Simulation summary

According to PET-OMat-S+D3(BJ) (machine-learned potential), RbAlS2 in P42/m has a bulk modulus of 11 GPa.
At the DFT-r2SCAN level, the Hf-Ru-Al compound Hf₂RuAl₃ in #194 (+2.4% uniaxial strain along [11-20]) shows a V/N of 16.9 Å³ per atom.
At the DFT-r2SCAN level, the sodium manganese tin oxide Na₂MnSnO₄ in #10 (spins alternating (001) planes) shows a magnetic moment of 0.00 μ_B/atom.
According to rVV10, C₆H₄Br₂S in #14 (at 1 GPa) (remark: doubtful) has an electron band mass of 7.92 m0.
At the vdW-DF level, Pb₇Se₆Te in #160 shows a mh* (harmonic average over directions) of 0.726 m0.
According to DFT-HSE06, ordered FeSi₀.₇₅Ge₁.₂₅ in #5 has a calculated band-gap energy of 0.76 eV.
At the r2SCAN+D3(BJ) level, C14H10N2 in P21/c (at 1 GPa) shows a lattice parameter along the a axis of 10.41 angstrom, a b-axis length of 5.443 angstrom, a cell parameter along the c axis of 7.824 angstrom, a ρ_calc of 1.562 g/cm3, a mean nearest-neighbor separation of 1.140 angstrom and a shortest C nearest-neighbour distance of 1.079 angstrom. Experiment gives C14H10N2 (P21/c) a = 10.756, b = 5.601, c = 8.329 Å (single crystal, 296 K, single-crystal X-ray diffraction, on the paper's own axes).
According to DFT-PBEsol, ordered Ta₀.₅Nb₀.₅As in #44 (-1.2% biaxial strain in the (001) plane) has a V/N of 16.9 Å³ per atom.